{"formula": "diamond cubic Si", "sg": "Fd-3m", "xc": "LDA", "volume [Å^3/atom]": 19.7, "experiment": "volume = 20.02 Å³/atom (diffraction)"}
{"formula": "ordered Hf0.75Zr0.25Se2", "sg": "P-42m", "xc": "SevenNet-0 (machine-learned potential)", "remark": "without LO-TO splitting", "highest optical phonon frequency at Γ [1/cm]": 198}
{"formula": "Co2NiRu", "sg": "R3m", "xc": "MACE-MPA-0 (machine-learned potential)", "lowest q = 0 optical phonon frequency ν_opt (minus sign if imaginary) [1/cm]": 92.28}
{"formula": "Zn2HgSeTe2", "sg": "P3m1", "case": "+1.5% (10-10) biaxial strain", "xc": "r2SCANh", "theoretical minimum vertical band gap [eV]": 0.871}